| compound | space group | case | lab value | theory | remark | result |
|---|---|---|---|---|---|---|
| ordered Ba₀.₅Sr₀.₅PbO₃ | #44 | +4.5% shear strain between [100] and [010] | - | PBE0@PBE | - | calculated band gap 1.51 eV |
| ordered Rb₀.₇₅Na₀.₂₅LiS | #215 | - | - | DFT (LDA) | - | volume 25.1 Å³/atom |
| NbSiC₂ | #160 | - | - | DFT-PBEsol | - | density of states within about 0.2 eV of the Fermi level 0.469 states/eV per atom; mean Fermi velocity 3.325 10⁵ m/s |
| CrNb₂Hf₂N₅ | #139 | -2.4% biaxial strain in the (001) plane | - | PET-OMat-S (machine-learned potential) | - | volume 10.6 Å³/atom |
| CuCaSe₂ | #123 | - | - | DFT-PBE | - | formation energy -0.90 eV/atom |
| distrontium iridium tetroxide | #139 | - | a = 3.89, c = 12.92 Å (K2MgF4 type) | DFT-PBE | - | lattice constant a 3.955 Å; lattice constant c 12.76 Å; density 7.181 g/cm³; mean distance to the nearest neighbour 2.137 Å |
| PtTiSi | #62 | +2.4% biaxial strain in the (100) plane | PtTiSi (Pnma): a = 6.335, b = 3.801, c = 7.336 Å (powder XRD, on the paper's own axes) | DFT-r2SCAN | - | lattice constant a 6.223 Å; lattice constant b 3.888 Å; lattice constant c 7.526 Å; density 9.888 g/cm³; mean distance to the nearest neighbour 2.504 Å; shortest distance from Ti to its first shell of neighbours 2.661 Å |
| Co₇Ti₄Ge₃Si₃ | #160 | at 4 GPa | - | DFT-PBEsol | - | volume 12.1 Å³/atom |
| InKCs₂I₆ | #225 | +1.2% biaxial strain in the (001) plane | - | HSE06@PBE | - | calculated band gap 2.12 eV |
| ordered Sn₀.₂₅Ge₀.₇₅S₀.₅Se₀.₅ | #6 | +0.8% biaxial strain in the (001) plane | - | optB88-vdW | - | volume 25.1 Å³/atom |
| FeB | Pnma | - | volume = 8.23 Å³/atom (300 K, diffraction) | MACE-MPA-0 (machine-learned potential) | - | volume 7.8 Å³/atom |
| CoCu3 | Fm-3m | - | - | DFT-HSE06 | - | magnetic moment 0.47 μB/atom |
| Ge₅SiP₆ | - | two-dimensional structure, +4.8% biaxial strain in its plane | - | DFT-PBEsol | - | electron affinity 4.48 eV |
| SiGe7 | Pmm2 | +0.75% shear strain between [100] and [010] | - | GFN1-xTB (tight binding) | without LO-TO splitting | highest zone-center phonon 310 cm-1 |
| Ba2LaNbO6 | C2/m | +0.75% biaxial strain in the (010) plane | - | AM05 | - | electron effective mass 0.75 m_e |
| HfZrGe2O8 | Pmm2 | at 8 GPa | - | HSE06@PBE | - | calculated band gap 2.71 eV |
| anatase titanium dioxide | - | -2% uniaxial strain along [110] | - | DFT-PBE | - | energy relative to the unstrained cell 2.459 meV/atom; uniaxial stress, positive in tension -3.178 GPa |
| lithium metathiogermanate | #9 | - | - | DFT (LDA) | - | volume 19.1 Å³/atom |
| rutile germanium dioxide | - | -2% biaxial strain in the (001) plane | unstrained GeO2 (P42/mnm): volume = 9.22 Å³/atom (diffraction) | DFT-PBEsol | - | volume 9.2 Å³/atom |
| AlFeY₂O₆ | #225 | - | - | PET-OMat-S (machine-learned potential) | - | volume 10.5 Å³/atom |
| ferruccite (sodium tetrafluoroborate) | #63 | +2% biaxial strain in the (001) plane, other dimensions held | - | DFT-PBEsol | - | calculated band gap 7.64 eV |
| HfZrO4 | Cmmm | +3% uniaxial strain along [001] | - | rev-vdW-DF2 | - | calculated band gap 3.57 eV |
| NiMn₂O₃ | #164 | - | - | DFT-PBE | - | shear modulus (Hill average) 53.10 GPa; Young's modulus (Hill average) 143.5 GPa; elastic constant C11 256.0 GPa; elastic constant C12 137.3 GPa; elastic constant C13 115.9 GPa; elastic constant C33 209.2 GPa |
| HgCd₂S₂Se | #44 | - | - | DFT-PBEsol | - | volume 26.1 Å³/atom |